According to LDA, Hg₂SSe (R3m) has an atomic volume of 26 Å^3/atom. According to HISS, Ca₂CuGaRh (Imm2) has an atomic volume of 21 Å^3/atom. At the r2SCAN+rVV10 level, NiO₆SeSr (P312) shows an atomic volume of 12 Å^3/atom. According to r2SCAN, AlSc₂Si₂ (P4/mbm) has an atomic volume of 17 Å^3/atom. At the PET-OMat-S+D3(BJ) (machine-learned potential) level, Au₄H₄S₃Se (Cm) shows an atomic volume of 18 Å^3/atom. According to LDA, As₃Ga₅N₂ (Imm2) has an atomic volume of 17 Å^3/atom. At the SevenNet-0 (machine-learned potential) level, CuOTeY (P4/nmm) shows an atomic volume of 19 Å^3/atom. According to r2SCAN, Ga₄N₂PSb (R3m) has an atomic volume of 18 Å^3/atom. According to r2SCAN, Ca₂Cl₃N₃Sr₃Zn (Cm) has an atomic volume of 20 Å^3/atom. At the PBEsol level, Si₅Sn (I4̄m2) (under an applied pressure of 3 GPa) shows an atomic volume of 21 Å^3/atom. According to PBEsol, V2GaC (P63/mmc) (+3.6% uniaxial strain along [11-20]) has an atomic volume of 12 Å^3/atom. At the optPBE-vdW level, AsCa₂MgN (P4/mmm) shows an atomic volume of 20 Å^3/atom. At the HSE06 level, PbTiS3 (P4mm) shows an atomic volume of 25 Å^3/atom. According to LDA, Al₃AsGaP₃ (Pm) has an atomic volume of 21 Å^3/atom. At the TM level, As₂Cu₄Sr (R3̄m) shows an atomic volume of 16 Å^3/atom. Experimentally, As2Cu4Sr (R-3m) has a volume of 17.08 Å³/atom (diffraction). According to AM05, CGe₃Si₄ (P4̄3m) has an atomic volume of 18 Å^3/atom.